At the DFT-PBEsol level, the rubidium mercury oxide Rb2HgO2 (space group I4/mmm) shows a mean atomic volume of 24.1 Å³ per atom. In experiments on Rb2HgO2 (I4/mmm), the volume is 24.39 Å³/atom (diffraction).